{"compound": "rhombohedral Hf3N4 (hafnium(IV) nitride)", "space_group": "R-3m", "method": "r²SCAN0", "theoretical smallest valence-to-conduction band gap at the same k-point [eV]": 3.472, "lab value": "Hf3N4 (I-43d): band gap = 1.8 eV (at an unstated temperature, by x-ray absorption and emission)"}
{"compound": "LuOF", "space_group": "P21/c", "method": "r2SCAN meta-GGA", "average bond length from Lu to its 7 closest atoms [Å]": 2.248}